We ran DFT (PBEsol) on a Lu-for-Pd substitution (LuPd) in pyrite-type PdN2 (1/8 substitution) (remark: doubtful) and found that its energy of substitution is -3.04 eV.
When a Cr-for-Bi substitution (CrBi) (site 1 of 2) in triclinic BiTaO4 (1/4 substitution) is calculated with hybrid DFT (HSE06), the energy of substitution is -1.57 eV.
When a neutral Ga vacancy (VGa) (next to 2 As and 2 Sb) in monoclinic Ga6PAs2Sb3 (Cm, #8) (relative to the pure elements, supercell of 36 atoms) is calculated with DFT-LDA (remark: doubtful: it includes the strain energy of another functional's geometry), the formation energy E_f is 2.45 eV.
When a Ga-for-In substitution (GaIn) (site 1 of 3) in trigonal AuInBi (P3m1, #156) (1/12 substitution) is calculated with DFT (r2SCAN), the a is 4.645 Å, the cell parameter along the c axis is 12.65 Å, the average of the 10 shortest interatomic distances from the doping site is 3.175 Å and the relative change in volume per atom is -0.505 %.
When monoclinic K2Sn3Te5 (C2/m, #12) is calculated with MS0 (remark: doubtful: the gap is so narrow that the bands may be crossed or inverted), the calculated Eg is 0.10 eV.
We ran DFT (r2SCAN) on a neutral Mn antisite on the Ru site (MnRu) in tetragonal MnRu2As (P4/mmm, #123) (32-site supercell) (remark: doubtful) and found that its mean radial displacement of the defect's first coordination shell (positive outward) is 0.013 Å and its displacement d_max of the most displaced host atom is 0.063 Å.
When tetragonal InSn2Sb (I-42d, #122) is calculated with hybrid DFT (HSE06) (remark: doubtful: it includes the strain energy of another functional's geometry), the formation energy from the elements is 0.01 eV per atom.
We ran hybrid DFT (HSE06) on a (110)-oriented film of YSi2 (roughly 8 Å in thickness, outermost Y sites occupied by Lu) and found that its WF is 3.92 eV.
We ran DFT-LDA on Ca substituting for Zn in wurtzite ZnTe (P63mc) (1 in 18) and found that its calculated widest band gap in the vicinity of the Fermi level is 1.058 eV and its calculated E_gap (HOMO-LUMO) is 1.058 eV. In experiments on ZnTe (P63mc), the band gap is 2.3 eV (nanostructure, micro-photoluminescence of single nanowires at room temperature).
When tetragonal FrLiZnSe2 (I-4m2, #119) is calculated with DFT (r2SCAN), the electron effective mass m* is 0.19 m_0.
We ran vdW-DF-cx on a neutral Sn vacancy (VSn) in triclinic PbSnS2 (P-1, #2) (relative to the pure elements, supercell of 32 atoms) (remark: doubtful: it includes the strain energy of another functional's geometry) and found that its formation energy E_f is 1.99 eV.
We ran hybrid DFT (HSE06) on a Ni-for-Zn substitution (NiZn) (8-fold site) in orthorhombic Ca5Zn3 (Fmmm, #69) (1/12 substitution) and found that its density of states within about 0.4 eV of the Fermi energy is 0.641 states/eV per atom.
We ran r2SCAN+SOC on α-Ta2C (P-3m1) and found that its density of states within about 0.4 eV of the Fermi energy is 0.219 states/eV per atom.
When a neutral Cd vacancy (VCd) in tetragonal NaCdSb (P4/nmm, #129) (24-site supercell) is calculated with PBEsol+D3(BJ), the calculated widest band gap in the vicinity of the Fermi level is 0.407 eV and the calculated E_gap (HOMO-LUMO) is 0.000 eV.
When an Al-for-Ga substitution (AlGa) in tetragonal Mg5GaSn (P4/mmm, #123) (1/8 substitution) is calculated with DFT-LDA (remark: doubtful), the density of states within about 0.4 eV of the Fermi energy is 0.284 states/eV per atom.
When the (010) face of monoclinic BaPdIn (C2/m, #12) (film thickness 9.5 Å) is calculated with hybrid DFT (HSE06), the density of states within about 0.2 eV of the Fermi energy is 0.583 states/eV per atom.
We ran hybrid DFT (HSE06) on a Fe-for-Li substitution (FeLi) in alpha-Li2O (1/32 substitution) (remark: doubtful: it includes the strain energy of another functional's geometry) and found that its energy of substitution is 3.65 eV.
When orthorhombic CaAgSb (Pnma, #62) is calculated with hybrid DFT (HSE06), the calculated Eg is 0.34 eV.
We ran DFT (r2SCAN) on a neutral Ir vacancy (VIr) (site 2 of 2) in orthorhombic Ir2Ni (Pnma, #62) (24-site supercell) and found that its density of states within about 0.4 eV of the Fermi energy is 1.323 states/eV per atom.
We ran DFT (r2SCAN) on the (100) face of monoclinic Mg2YGa4 (C2/c, #15) (film thickness 8.1 Å) and found that its density of states within about 0.2 eV of the Fermi energy is 0.455 states/eV per atom.
When orthorhombic TaPt2Si3 (Pmc21, #26) is calculated with MACE-MPA-0 (machine-learned potential), the formation energy from the elements is -0.62 eV per atom.
We ran DFT (r2SCAN) on InAlNSb (P3m1) and found that its density of states within about 0.4 eV of the Fermi energy is 0.134 states/eV per atom.
When the (001) face of tetragonal VMo2 (I4/mmm, #139) (film thickness 4.6 Å) is calculated with DFT (PBEsol), the surface energy σ is 3.80 J/m².
When tetragonal Co3Al2Si (P4/mmm, #123) is calculated with PBEsol+DMFT, the largest screened d-shell local moment in the paramagnetic phase is 0.268 μB, the largest instantaneous d-electron local moment is 1.325 μB and the quasiparticle mass renormalization is 1.530.